At the r2SCAN level, GaZn4Ba5 in P4/mmm shows an E_f of -0.20 eV atom⁻¹.
According to r2SCAN+U+rVV10, CrN2H6F3 in C2/m has an E_f of -1.34 eV atom⁻¹.
At the r2SCAN level, Cu5Pt3 in C2/m shows an E_f of -0.15 eV atom⁻¹.
At the r2SCAN level, AlGa2Y in P4/mmm shows an E_f of -0.50 eV atom⁻¹.
At the r2SCAN level, ScMnCe2S6 in R3 shows an E_f of -1.92 eV atom⁻¹.
According to r2SCAN, Y3Mg3Rh2Ir in P-62m has an E_f of -0.67 eV atom⁻¹.
At the r2SCAN level, Ag5Al2 in C2/c shows an E_f of -0.04 eV atom⁻¹.
At the r2SCAN level, Au6CuMn in C2/m shows an E_f of -0.12 eV atom⁻¹.
According to r2SCAN, NbCrLi4Te2O12 in P1 has an E_f of -1.98 eV atom⁻¹.
At the r2SCAN+U+rVV10 level, InMnCl6 in C2 shows an E_f of -1.30 eV atom⁻¹.
At the r2SCAN level, Ag2CeSi2 in I4/mmm shows an E_f of -0.45 eV atom⁻¹.
At the r2SCAN+U level, YbCu3Mn4O12 in Im-3 shows an E_f of -1.80 eV atom⁻¹.
According to r2SCAN, Ga4Au4Sr in P4_2/nmc has an E_f of -0.43 eV atom⁻¹.
According to r2SCAN+U+rVV10, Fe2SrCl8 in C2/c has an E_f of -1.49 eV atom⁻¹.
At the r2SCAN level, RhTiZr in P4/nmm shows an E_f of -0.59 eV atom⁻¹.
According to r2SCAN+rVV10, CdLaCsPo3 in Cmcm has an E_f of -1.15 eV atom⁻¹.
According to r2SCAN, Ag2NiY8 in Cm has an E_f of -0.10 eV atom⁻¹.
According to r2SCAN, ZnFe4Ti5 in P4/mmm has an E_f of -0.22 eV atom⁻¹.
At the r2SCAN level, Ru2Cr in C2/m shows an E_f of 0.08 eV atom⁻¹.
At the r2SCAN+rVV10 level, C8H9BO5 in P-1 shows an E_f of -0.59 eV atom⁻¹.
At the r2SCAN+rVV10 level, Tl3KCs4Br8 in R-3m shows an E_f of -1.59 eV atom⁻¹.
At the r2SCAN level, Pt5Rh4Co in Pmmm shows an E_f of -0.04 eV atom⁻¹.
At the r2SCAN+rVV10 level, α-PdCl2 in Pnnm shows an E_f of -0.68 eV atom⁻¹. As measured, it has a formation enthalpy of -41.39 kcal/mol (orthorhombic, 298 K).
At the r2SCAN level, Ag3PdBa2 in Fmmm shows an E_f of -0.36 eV atom⁻¹.
At the r2SCAN level, CaCu5-type Ni5Th shows an E_f of -0.36 eV atom⁻¹. Experiment gives Ni5Th (P6/mmm) a formation enthalpy of -209 kJ/mol (give or take 0.02, by direct synthesis calorimetry).
According to r2SCAN, clinosafflorite (CoAs2) has an E_f of -0.28 eV atom⁻¹. In experiments on CoAs2 (P21/c), the formation enthalpy is -92.1 kJ/mol.
According to r2SCAN, AlCu3Ti2 in P6_3/mmc has an E_f of -0.28 eV atom⁻¹.
According to r2SCAN+rVV10, PuTlCl4 in C2/c has an E_f of -2.03 eV atom⁻¹.
According to r2SCAN+rVV10, NpY2Cs3Te6 in C2/m has an E_f of -1.59 eV atom⁻¹.
At the r2SCAN+rVV10 level, C16H24Br4N2Zn in P1 shows an E_f of -0.24 eV atom⁻¹.
According to r2SCAN, In2CuNi5 in Pbam has an E_f of -0.04 eV atom⁻¹.
According to r2SCAN, SnAg2Sc8 in C2/m has an E_f of -0.24 eV atom⁻¹.